Simulation summary

CrSiTe3 (R-3); r²SCAN+rVV10; bulk modulus 31 GPa; vs lab value: bulk modulus = 37 GPa
TiPdAu3 (Cm, #8); DFT-r2SCAN; bulk modulus 174 GPa
CaGe2Br6 (P-31m, #162); DFT-r2SCAN; bulk modulus 31 GPa
ReSi18N30H11 (P1, #1); DFT-r2SCAN; bulk modulus 115 GPa
stannite CuZn2InS4; DFT-r2SCAN; bulk modulus 76 GPa
BaCdPF (P6_3mc, #186); DFT-r2SCAN; bulk modulus 53 GPa
Zn2SiO4 (Imma, #74); DFT-r2SCAN; bulk modulus 85 GPa
Sc3NbC2O2 (P4/mmm); DFT-r2SCAN; bulk modulus 214 GPa
ScMoCrMn3 (P63mc); DFT-r2SCAN; bulk modulus 86 GPa
Al4TaNb3O16 (P2); DFT-r2SCAN; bulk modulus 254 GPa
Mn5O8 (P4_332, #212); r²SCAN+U; bulk modulus 147 GPa
Th4Pt3AuCdBi (Pm, #6); DFT-r2SCAN; bulk modulus 113 GPa
ScZnPS (P3m1, #156); DFT-r2SCAN; bulk modulus 87 GPa
Cu2V6O15 (P-1, #2); DFT-r2SCAN; bulk modulus 97 GPa
Sr5Mo3O12 (P2_1/c, #14); DFT-r2SCAN; bulk modulus 143 GPa
KMn4GaSe2 (P4/mmm, #123); DFT-r2SCAN; bulk modulus 35 GPa
Y2Fe2GaGe2Si (P1, #1); DFT-r2SCAN; bulk modulus 103 GPa
Ca2YSe (P4/nmm, #129); DFT-r2SCAN; bulk modulus 30 GPa
BeSiO3 (R-3c, #167); DFT-r2SCAN; bulk modulus 296 GPa
VPd2 (Cmcm); DFT-r2SCAN; bulk modulus 176 GPa
CO2-I; DFT-r2SCAN; bulk modulus 8 GPa; vs lab value: bulk modulus = 6 GPa (I, high-pressure phase, zero-pressure value)
Mg2GeO4 (Fd-3m); DFT-r2SCAN; bulk modulus 177 GPa; vs lab value: bulk modulus = 179 GPa (spinel, single crystal, 298 K, adiabatic)
Nd2NiPtO6 (P2_1/c, #14); DFT-r2SCAN; bulk modulus 183 GPa
FeVO3 (R3c, #161); r²SCAN+U; bulk modulus 219 GPa
Co2TaO6 (P-31m, #162); DFT-r2SCAN; bulk modulus 282 GPa
InMo(BO3)2 (C2/c, #15); DFT-r2SCAN; bulk modulus 185 GPa
Lu2BeO4 (Fd-3m, #227); DFT-r2SCAN; bulk modulus 144 GPa
MnSn3 (P-1, #2); DFT-r2SCAN; bulk modulus 45 GPa
Ti3VFe4Sb4 (P-43m); DFT-r2SCAN; bulk modulus 97 GPa
Ti3Mn3SnGe2 (P-62m, #189); DFT-r2SCAN; bulk modulus 105 GPa
CoNi6Zn (Fm-3m, #225); DFT-PBEsol; bulk modulus 216 GPa
Sm2CuO4 (Cmce, #64); r²SCAN+U; bulk modulus 124 GPa